Calculated properties

With DFT-r2SCAN, we obtain for Ni3AuIn2 (P6/mmm) a cell length a of 5.148 Å, a length of lattice vector c of 4.354 Å, a crystallographic density D<sub>x</sub> of 10.02 g/cc and an average distance from each atom to its closest neighbor of 2.594 Å.
Calculations on Fe<sub>2</sub>Pd<sub>3</sub>Pt<sub>3</sub> (Fmmm) with DFT-r2SCAN yield a cell length a of 7.673 Å, a length of lattice vector b of 7.763 Å, a length of lattice vector c of 7.795 Å, a crystallographic density D<sub>x</sub> of 14.54 g/cc and an average distance from each atom to its closest neighbor of 2.729 Å.
Calculations on MnFe3Al2 (Cmmm) (at 8 GPa) with DFT-PBEsol yield a cell length a of 3.961 Å, a length of lattice vector b of 11.82 Å, a length of lattice vector c of 2.764 Å, a crystallographic density D<sub>x</sub> of 7.092 g/cc, an average distance from each atom to its closest neighbor of 2.381 Å and a d<sub>min</sub>(Mn–first shell) of 2.352 Å.
Calculations on TiCr2AlC2 (P63/mmc) (-2% uniaxial strain along [0001]) with DFT-PBEsol yield a cell length a of 2.901 Å, a length of lattice vector c of 17.32 Å, a crystallographic density D<sub>x</sub> of 5.337 g/cc, an average distance from each atom to its closest neighbor of 2.089 Å, a d<sub>min</sub>(C–first shell) of 1.942 Å and a longest C–neighbour distance in the first coordination sphere of 2.124 Å. Experimentally, unstrained TiCr2AlC2 (P63/mmc) has a density of 5.04 g/cm³ (ceramic). Experimentally, unstrained TiCr2AlC2 (P63/mmc) has a = 2.926, c = 17.867 Å (295 K, powder X-ray diffraction).